compound; symmetry; system; theory; remark; energy of formation [eV/atom]; expt.
AuAg₃In₄ intermetallic; P3m1; -; LDA; doubtful: it includes the strain energy of another functional's geometry; 0.01; -
CsRbBi₂F₈ (cesium rubidium bismuth fluoride); P2/m; -; r2SCAN; doubtful: it includes the strain energy of another functional's geometry; -2.73; -
MgZnO₂ (magnesium zinc oxide); P6̄m2; -; r2SCAN; doubtful: it includes the strain energy of another functional's geometry; -2.29; -
Ta₂Hf₄CN₅; P3̄m1; -; r2SCAN; -; -1.56; -
Ru3NiGeSi3; Pm; -; r2SCAN; -; -0.50; -
VSnS2Se2; -; sheet; PBE; -; -0.49; -
tsumoite (BiTe); -; -; PBE+D3(BJ); -; -0.20; formation enthalpy -34 kJ/mol (298 K, EMF of concentration cells)
MgZnCl4; C2/m; -; MACE-MPA-0+D3(BJ) (machine-learned potential); -; -1.69; -
GaSb; Immm; -; LDA; -; 0.01; GaSb (F-43m): formation enthalpy -41.8 kJ/mol, or -0.217 eV/atom (298 K)
Hf₂TaC₃ (hafnium tantalum carbide); C2/m; C2/m chemical order, 44% hetero-pairs; r2SCAN+rVV10; doubtful: it includes the strain energy of another functional's geometry; -1.08; -
In5Sb3As2; I-4m2; -; PET-OMat-S (machine-learned potential); -; -0.15; -
Sn₄S₅Te₃; Cm; -; PBEsol; -; -0.27; -